DFT results

Q: What does revPBE give for Co2NiRu (space group #123) (at 6 GPa)?
A: The magnetic moment is 1.13 Bohr magnetons per atom.

Task: estimate the Vashishta (force field) result for SiO2 (space group Fd-3m) (-1.2% uniaxial strain along [111]).
Answer: E(ε) − E(0) 0.521 meV/atom and uniaxial stress (+ tensile, − compressive) -0.763 GPa

Q: What does r²SCAN give for YScSi2O7 (space group C2)?
A: The conduction-band effective mass is 1.92 m₀.

Q: What does LDA give for WS2 (space group #194) (+1% uniaxial strain along [11-20])?
A: The calculated minimum vertical band gap is 1.856 eV.
When unstrained WS2 (P63/mmc) is measured, the smallest direct gap is 1.98 eV (300 K, A exciton transition energy, exciton binding not added).

Q: What does PET-OMat-S+D3(BJ) (machine-learned potential) give for ZnSiN2 (space group #160) (+2.4% biaxial strain in the (0001) plane, other dimensions held)?
A: The E(ε) − E(0) is 14.97 meV/atom and the average in-plane stress (σ_xx + σ_yy)/2 (tensile > 0) is 9.129 GPa.

Q: What does HSE06@PBE give for YRbS2 (space group #166) (-2% biaxial strain in the (11-20) plane)?
A: The calculated electronic band gap is 3.30 eV.
Measurements on YRbS2 (R-3m) find a band gap of 4.04 eV (doped, band edge in photoluminescence excitation).

Task: estimate the GGA-PBE result for ReNbSi4 (space group #12) (+2.4% biaxial strain in the (001) plane).
Answer: largest Nb–ligand distance in the first coordination shell 2.699 Å and ε_zz (z normal to the (001) plane) -1.245 %

Q: What does r²SCAN give for GeSn2N4 (space group #11) (+2% uniaxial strain along [001])?
A: The calculated minimum vertical band gap is 0.859 eV.

Q: What does r²SCAN give for AgLiCSe3 (space group #9)?
A: The calculated electronic band gap is 0.97 eV.

Task: estimate the GGA-PBE result for cubic perovskite TaKO3 (-3% biaxial strain in the (001) plane, other dimensions held) (remark: doubtful).
Answer: hole effective mass (harmonic mean over directions) 1.447 m₀

Q: What does PET-MAD-S 1.6 (machine-learned potential) give for InScN2 (space group #164)?
A: The elastic tensor component C44 is 110.3 GPa, the Poisson's ratio (Voigt–Reuss–Hill average) is 0.233, the longitudinal wave speed c_L in a polycrystal is 7.461 km/s, the S-wave velocity of the polycrystalline material is 4.401 km/s and the θ_D from the mean sound velocity is 635.8 K.

Q: What does GFN1-xTB (tight binding) give for NbW3Se8 (space group Pmm2) (-2% biaxial strain in the (010) plane)?
A: The calculated electronic band gap is 0.00 eV.